Computed values

DFT-PBEsol run on Fe2SbAsS2 (P-1), (001) surface, 10.8 Å film (remark: doubtful) finished: surface energy = 1.22 J/m^2
DFT-PBEsol run on Au (Fm-3m), (111) surface, 21.2 Å film finished: WF = 5.33 eV [observed: work function = 5.3 eV (single crystal, (111) face)]
DFT-PBE run on PtNiCo4Fe6 (C2/m) (remark: doubtful: the cell and its end members may not have kept one structure) finished: mixing energy relative to Fe3Co2Ni and Fe3Co2Pt in the Cmmm structure = 5.277 meV/atom
DFT-PBEsol run on Zr5CN4 (R-3m) finished: density of electronic states g(E) within roughly 0.4 eV on either side of the Fermi level = 0.298 states/eV per atom
DFT-PBEsol run on PtCs2C2 (P-3m1), (11-20) facet, thickness t = 5.8 Å finished: surface energy = 0.23 J/m^2
B3LYP run on WMoO6 (P-1) (remark: doubtful: it includes the strain energy of another functional's geometry) finished: mixing energy relative to WO3 and MoO3 in the P21/c structure = 7.988 meV/atom
PET-OMAD-S (machine-learned potential) run on HfTiN2 (P4/mmm) finished: atomic volume = 10.4 Å3/atom
DFT-PBE run on CuSc2GeN4 (P-6m2) finished: density of electronic states g(E) within roughly 0.2 eV on either side of the Fermi level = 0.439 states/eV per atom
HSE06@PBE run on WSSe (R3m), 2D form, thickness of 2 layers finished: calculated bandgap = 1.55 eV [observed: WSSe (R3m): optical gap = 1.77 eV (film, 1 layer, 295 K, micro-photoluminescence peak)]
DFT-PBEsol run on WGeSi (Cm), neutral V_Ge center (next to 2 Ge, 3 Si and 5 W), 36 atoms per supercell, pure elements as reference finished: formation energy = 1.87 eV
DFT-PBEsol run on In4AlP2As3 (C2) finished: hole effective mass mh* harmonically averaged over directions = 0.088 m_e, Hill-averaged shear modulus GH = 31.53 GPa, Young's modulus (Voigt–Reuss–Hill average) = 81.33 GPa, Poisson's ratio (Hill) = 0.290, Vickers hardness HV from an empirical formula = 4.761 GPa
optB86b-vdW run on MnCo3 (Pm-3m), (111) surface, 5.9 Å film (remark: doubtful: it includes the strain energy of another functional's geometry) finished: surface energy = 2.88 J/m^2
r2SCAN+D3(BJ) run on Sn2S3Se (P3m1), I_S center (site 2 of 6), 5.56% I-doped finished: unit-cell parameter a = 3.724 Å, c lattice constant = 24.43 Å, mean distance between the dopant and its 3 nearest neighbours = 3.035 Å, ΔV_atom/V_atom = 2.897 %
PBE+D3(BJ) run on LaTe3 (Cmcm), sheet, 1 layer finished: mean NN distance = 3.171 Å, separation of the outermost nuclei along the surface normal = 9.435 Å, unit-cell parameter a = 4.390 Å
DFT (LDA) run on molybdenum mononitride (I4/mmm), (101) facet, thickness t = 11.0 Å finished: calculated bandgap = 0.00 eV [observed: bulk MoN (hexagonal, ordered, P63mc): band gap = 0 eV (a metal, no gap)]
DFT-PBEsol run on InGaAl2Sb4 (I-42m) (remark: doubtful) finished: effective mass of electrons = 0.12 m_e